First-principles data

When orthorhombic ordered HfSn$_{0.5}$Ge$_{0.5}$O$_{4}$ in Cmmm (+1% (001) biaxial strain) is calculated with DFT (PBEsol), the computed band gap is 1.9 eV. We ran DFT (PBE) on monoclinic ordered In$_{0.75}$Al$_{0.25}$P in Cm (-2.4% strain along [001], no Poisson relaxation) and found that its computed band gap is 1.0 eV. In the lab, In0.75Al0.25P (alloy, P63mc) shows a band gap of 2.05 eV (nanostructure, 300 K, cathodoluminescence). When monoclinic ordered W$_{0.5}$Mo$_{0.5}$SeTe in Pm is calculated with TPSS, the computed band gap is 0.0 eV. We ran DFT (PBEsol) on trigonal ordered Mg$_{0.25}$Cd$_{0.25}$Zn$_{0.5}$S in P3m1 (-2% (0001) biaxial strain) and found that its computed band gap is 1.6 eV.